First-principles data

CuCdGaO<sub>3</sub> (P3m1, #156), under an applied pressure of 12 GPa by PET-MAD-S 1.6 (machine-learned potential) → volume 10.3 Å³ per atom
GaN by PET-OMat-S+D3(BJ) (machine-learned potential) → volume 11.5 Å³ per atom [measured: volume = 11.52 Å³/atom (diffraction)]
PtNi<sub>3</sub>Si<sub>4</sub> (Pm, #6) by rVV10 → volume 13.3 Å³ per atom
VS<sub>2</sub> (Pa-3, #205) by DFT (PBEsol) → volume 15.8 Å³ per atom
Zr<sub>2</sub>VRu<sub>3</sub>Si<sub>3</sub> (Amm2, #38) by DFT (PBEsol) → volume 14.8 Å³ per atom
NbSi6C7 (R3m), +2% biaxial strain in the (0001) plane by DFT (PBE) → volume 11.4 Å³ per atom
BiScO<sub>3</sub> (I4/mcm, #140) by DFT (r2SCAN) → volume 13.0 Å³ per atom [measured: BiScO3 (C2): volume = 13.73 Å³/atom (diffraction)]
tetragonal AgInS<sub>2</sub>, (110) plane strained biaxially by +1% by DFT (PBEsol) → volume 24.0 Å³ per atom [measured: unstrained AgInS2 (I-42d): volume = 24.16 Å³/atom (diffraction)]